{"compound": "YPtSn", "space_group": "#189", "method": "GGA-PBEsol", "remark": "without LO-TO splitting", "highest zone-center phonon frequency [cm-1]": 190}
{"compound": "ordered AlP₀.₆Sb₀.₄", "space_group": "#44", "method": "AK13", "mean electron effective mass [m_e]": 0.48}
{"compound": "MgSc4Al5", "space_group": "P4/mmm", "system": "(101) surface, 9.3 Å film", "method": "r²SCAN", "mean distance to the nearest neighbour [Å]": 2.891, "distance between the film's outermost nuclei [Å]": 9.029, "shortest distance between two atoms [Å]": 2.854}
{"compound": "Ca₂Rh₄Sn₃Sb", "space_group": "#115", "method": "HSE", "density of states within about 0.4 eV of the Fermi level [states/eV per atom]": 0.383}
{"compound": "FeIrGa", "space_group": "#189", "method": "PBEsol+SOC", "net magnetic moment [μB/atom]": 0.98}
{"compound": "Nb5Se2", "space_group": "I4/mmm", "system": "Sb substituting for Nb (8-fold site), 1 in 25", "method": "optPBE-vdW", "density of states within about 0.4 eV of the Fermi level [states/eV per atom]": 0.740}
{"compound": "Ti₂CoNiSi₂", "space_group": "#26", "method": "r²SCAN", "density of states within about 0.4 eV of the Fermi level [states/eV per atom]": 0.676, "energy of mixing from TiCoSi and TiNiSi in the Pnma structure [meV/atom]": 9.774}
{"compound": "VMo₂(001) surface", "space_group": "#12", "system": "d_slab = 13.1 Å", "method": "DFT-LDA", "remark": "doubtful: it includes the strain energy of another functional's geometry", "surface energy [J/m2]": 3.30}
{"compound": "K₂TiFeO₆", "space_group": "#99", "system": "neutral V(O) center (next to 1 Fe), cell size N_atoms = 40", "method": "r²SCAN", "remark": "doubtful", "density of states within about 0.4 eV of the Fermi level [states/eV per atom]": 0.156, "spin polarisation near the Fermi level [%]": 33.79, "net spin moment of the cell [μB]": 11.65}
{"compound": "ScCrAs₂(112̄0) surface", "space_group": "#166", "system": "d_slab = 5.6 Å", "method": "GGA-PBEsol", "surface energy [J/m2]": 1.49}
{"compound": "Hf₁₀MoGe₅", "space_group": "#12", "system": "short dopant–dopant distance", "method": "GGA-PBEsol", "density of states within about 0.4 eV of the Fermi level [states/eV per atom]": 0.645}
{"compound": "ordered Mg₀.₇₅Zn₀.₂₅O", "space_group": "#12", "method": "r²SCAN", "lattice constant a [Å]": 17.95, "lattice constant b [Å]": 3.480, "lattice constant c [Å]": 6.013}
{"compound": "Nb5Ga2Sb", "space_group": "I4/mcm", "system": "neutral Nb-on-Sb antisite, 32-atom cell", "method": "HSE", "density of states within about 0.4 eV of the Fermi level [states/eV per atom]": 0.335}
{"compound": "PbGe4", "space_group": "Imm2", "method": "r²SCAN", "density [g/cm³]": 6.321, "mean distance to the nearest neighbour [Å]": 2.510, "lattice constant a [Å]": 4.174, "lattice constant b [Å]": 21.07, "lattice constant c [Å]": 5.946, "mean distance from Ge to its 4 nearest neighbours [Å]": 2.545}
{"compound": "Ti3Cu4Al2", "space_group": "P-3m1", "system": "(11-20) surface, 6.4 Å film", "method": "EAM (force field)", "surface energy [J/m2]": 1.37}
{"compound": "Mg₂Cd₂Zn₂Se₅S", "space_group": "#5", "method": "r²SCAN", "hole mass (harmonic mean over directions) [m_e]": 0.416}
{"compound": "ordered PdIn₀.₇₅Al₀.₂₅", "space_group": "#146", "system": "neutral Pd(Al) center, 32-atom supercell, referenced to the pure elements", "method": "GGA-PBEsol", "remark": "doubtful", "formation energy [eV]": 1.67}
{"compound": "Ti₄SiC₂Sb", "space_group": "#187", "method": "optPBE-vdW", "remark": "doubtful: it includes the strain energy of another functional's geometry", "formation energy [eV/atom]": -0.75}
{"compound": "W₂Mo₅", "space_group": "#139", "system": "neutral W(Mo) center (next to 8 W), cell size N_atoms = 35", "method": "r²SCAN", "mean outward shift of the defect site's first shell of neighbours [Å]": 0.002, "largest shift of a host atom [Å]": 0.002}
{"compound": "A15 Nb₃Ir", "method": "r²SCAN", "density of states within about 0.4 eV of the Fermi level [states/eV per atom]": 0.699}
{"compound": "InBr (indium monobromide)", "space_group": "#63", "system": "Cd(In) center, 1 in every 12 substituted", "method": "PBEsol+D3", "remark": "doubtful", "net spin moment of the cell [μB]": 0.264, "largest spin moment on one atom [μB]": 0.083}
{"compound": "Ag₇Cu₂(0001) surface", "space_group": "#148", "system": "d_slab = 13.6 Å", "method": "r²SCAN", "work function [eV]": 4.45}
{"compound": "kotulskite (palladium monotelluride)", "system": "(101̄0) slab, d_slab = 3.6 Å", "measured": "bulk PdTe (P63/mmc): band gap = 0 eV (a metal, no gap)", "method": "r2SCAN+rVV10", "calculated band gap [eV]": 0.00}
{"compound": "Ti₃Fe", "space_group": "#63", "system": "neutral Feᵢ center, cell size N_atoms = 24", "method": "SG4", "density of states within about 0.4 eV of the Fermi level [states/eV per atom]": 1.148}